DFT results

Calculations on NaAgAs₂O₆ in C2/c, no. 15 with hybrid DFT (HSE06) yield a calculated energy gap of 2.98 eV.

With r2SCAN shifted to the HSE06 gap, we obtain for FeV2S4 in P1 an index of refraction at 32° to the b-axis for a wavelength of 589 nm of 3.34, a refractive index (589 nm, 18° from c) of 3.41 and an index of refraction at 59° to the b-axis for a wavelength of 589 nm of 4.01.

Calculations on iron orthosilicate olivine with r2SCAN+U yield a shear modulus μ of 45.9 GPa, a Young modulus of 124 GPa, a negative ratio of transverse to axial strain of 0.35, a mass density of 4.37 g/cm^3, a bulk modulus of elasticity of 135 GPa and an A^U of 0.99. Experimentally, it has a shear modulus of 50.7 GPa (fayalite (olivine), single crystal, 298 K, isotropic average), a Young's modulus of 141 GPa (296 K, from the bulk modulus and Poisson's ratio measured by Chung), a Poisson's ratio of 0.332 (295 K, Voigt-Reuss-Hill average of measured elastic constants), a density of 4.4 g/cm³ (300 K) and a bulk modulus of 136.7 GPa (300 K, isothermal, isotropic average).

Calculations on LaIrInGa₄ in P4/mmm, no. 123 with DFT (r2SCAN) yield an unscreened Drude plasma frequency ħω_p of 4.71 eV, a lowest unscreened intraband plasma energy over electric-field directions of 3.67 eV, a first (lowest) plasmon energy of 13.54 eV, a LSPR quality factor −ε′/ε″ (λ = 633 nm) of 0.19, a total solar absorptance of an opaque surface of 42 % and a visible light transmission (VLT) through a 10 nm film of 29 %.